Computed values

With r²SCAN, we obtain for CN2Sr (Pnnm) a magnetic moment per atom of 0.00 μB per atom.

With r²SCAN, we obtain for Ga4Ge4Ni3 (P-43m) a ΔHf of -0.18 eV/atom.

Calculations on Hf5MoN6 (C2/m) with r2SCAN, intrinsic part, bands filled at 300 K yield a SHC for spin along the spin-current direction (r2SCAN) of 88 ħ/e S/cm and a spin-Hall conductivity (SHC) at the r²SCAN level of -71 ħ/e S/cm.

With r²SCAN, we obtain for C2HfZr2 (P-3m1) a magnetic moment per atom of 0.00 μB per atom.

Calculations on Cu4HfSc (P4/mmm) with GGA-PBEsol yield an intrinsic resistivity at 300 K of 27.1 micro-ohm cm.

Calculations on Al2GaZn2 (I4/mmm) with anisotropic Eliashberg theory in PBEsol yield a superconducting critical temperature Tc (anisotropic Migdal–Eliashberg) of 2.3 K.

Calculations on BiInPb (P63mc) with r2SCAN+rVV10 yield an elastic shear modulus of 11 GPa and an E of 30 GPa.

With GGA-PBEsol, we obtain for AlNb2V3 (R-3m) an elastic shear modulus of 71 GPa and an E of 187 GPa.

With DD-RSH-CAM with spin-orbit coupling, we obtain for H8I10In8NP (Pm) a calculated band gap Eg of 1.94 eV.

Calculations on HfVO3 (Pna21) with r2SCAN+U yield an elastic shear modulus of 82 GPa and an E of 212 GPa.

Calculations on O3Rb2Sn2 (Pmmn) with PBEsol, with the gap widened to HSE06's yield an electronic part of the relative permittivity after widening the bandgap to that of HSE06 of 4.2 and a static dielectric constant ε0 with a scissor correction to the HSE06 gap of 10.2.

With HSE, we obtain for ordered Na0.5Li0.5Ca2SbO (I4/mmm) (carriers: both) a minimum same-k energy spacing between the topmost valence band and the next near the valence band maximum in HSE06 of 0.26 eV and a HSE06 mean effective mass m* of the heavier charge carrier of 0.20 m_e.

Calculations on Ca2Cu9Zn8 (R-3m) with r²SCAN yield a bulk modulus B0 of 100 GPa.

Calculations on MoO4Pd2 (C2/c) with r²SCAN yield a bulk modulus B0 of 104 GPa.

Calculations on CV (P63/mmc) with r2SCAN+rVV10, for the best-conducting or the mean polarisation (remark: above a zero of ε1 at 1.36 eV that is too damped to count) yield a first plasmon energy Ep (best-conducting or mean polarisation) of 12.84 eV.

Calculations on OsAsS (P21) with r2SCAN+rVV10 yield a cell volume per atom of 16.3 A^3/atom.

With r²SCAN, we obtain for MgO5Ti2 (C2/c) a high-frequency relative permittivity of 5.12, a wavenumber of the lowest optical phonon at the Γ point of 144 1/cm, a highest phonon frequency at Γ with the non-analytical term correction of 894 1/cm, a wavenumber of the lowest infrared-active vibration of 171 1/cm and a static birefringence Δn(0) of 2.82.

With HSE06 with spin-orbit coupling where it matters, at 300 K, we obtain for AlAsSi8 (R3m) an electron density-of-states effective mass (HSE06) of 1.20 m_e.

Calculations on BN (R-3m) with HSE yield a calculated smallest direct band-gap energy Eg,dir of 5.83 eV. Experiment gives BN (hexagonal (h-BN), P63/mmc) a smallest direct gap of 6.45 eV (film, doped, 300 K, photocurrent excitation spectroscopy).

Calculations on F3NO2Zn (P63/m) with r2SCAN+rVV10 yield an elastic shear modulus of 12 GPa and an E of 33 GPa.

Calculations on Ag2Te17 (100) (C2) with r2SCAN+rVV10 (remark: may be polar) yield a surface energy σ of 0.29 J/m².

With phonons at Γ and the response to a field (r2SCAN+rVV10), we obtain for ordered Sn0.5Ge0.5Se0.5S0.5 (R3m) an AMSET input static dielectric constant ε0 of 23.5 and an effective polar optical phonon energy of 30 meV.

With Boltzmann equation in PET-MAD, on a structure that the potential relaxed and DFT didn't, we obtain for ordered In1.875Al0.125O3 (Ccce) (temperature: 300) an orientationally averaged κph at T = 300 K from the BTE with MLIP force constants of 4.76 W/mK, a κL along the highest-κL direction (BTE, MLIP, 300 K) of 5.01 W/mK, a lowest principal lattice thermal conductivity (LTC) at 300 K from a phonon BTE calculation with a machine learning potential (MLP) of 4.45 W/mK, a highest-to-lowest directional ratio of lattice thermal conductivity κl at 300 K obtained by solving the BTE with a machine learning potential (MLP) of 1.13, an isotopically pure mean κL at 300 K (MLIP, BTE) of 4.76 W/mK and a mean relative phonon linewidth at 300 K (BTE, machine-learning potential) of 2.46 %.

Calculations on HfS6Sn3 (R3m) with r2SCAN+rVV10, for the best-conducting or the mean polarisation (remark: above a zero of ε1 at 1.06 eV that is too damped to count) yield a first plasmon energy Ep (best-conducting or mean polarisation) of 18.37 eV.

With DD-r2SCANH with spin-orbit coupling, we obtain for Cs3KHf2O6 (Ama2) an Eg^dir − Eg (DD-r2SCANH) of 0.03 eV.

With GGA-PBEsol, we obtain for Co4LuZr (F-43m) a ρ of 10.39 g/cc, an energy above the lowest-energy combination of other phases of 5 meV/atom and a DOS at EF of 1.04 per eV per atom.

Calculations on BaOs4B4 (P42/n) with r2SCAN, with independent particles yield a film extinction coefficient at 193 nm of 1.91, a film n at 193 nm of 1.78 and a layer thickness d (OD = 3, λ = 193 nm) of 56 nm.

Calculations on Bi2InK3S6 (R-3m) with r2SCAN+rVV10 yield a ρ of 4.52 g/cc and a cohesive energy Ec of 3.41 eV/atom.

Calculations on AsInPd5 (P4/mmm) with r²SCAN yield a current spin polarization P (majority minus minority) of 0.00 %.

Calculations on Al4O12Sc2W (R-3) (temperature: 300) with Boltzmann equation in PET-MAD, on a structure that the potential relaxed and DFT didn't yield an off-diagonal share of the lattice thermal conductivity at 300 K in an MLIP-based BTE calculation of 6.58 %, a four-phonon scattering fraction for heat-carrying phonons at 300 K (BTE, MLIP) of 2.0 %, a thermal-conductivity-weighted median phonon mean free path at 300 K from the BTE with a machine-learning interatomic potential of 57.3 nm, a MLIP lattice thermal conductivity in the a direction at 300 K from the phonon BTE of 10.31 W/mK, a lattice thermal conductivity along the b axis at 300 K from the Boltzmann transport equation with a machine-learning potential of 10.31 W/mK and a MLIP-based BTE lattice thermal conductivity along c at 300 K of 9.83 W/mK.

Calculations on the (041) surface of ScWB4 (Pbam) with r²SCAN yield a workfunction of 4.48 eV.

With r²SCAN, we obtain for Hf4CN3 (Pm-3m) a ρ of 13.50 g/cc, an energy above the lowest-energy combination of other phases of 13 meV/atom, a cohesive energy Ec of 7.66 eV/atom and a DOS at EF of 0.26 per eV per atom.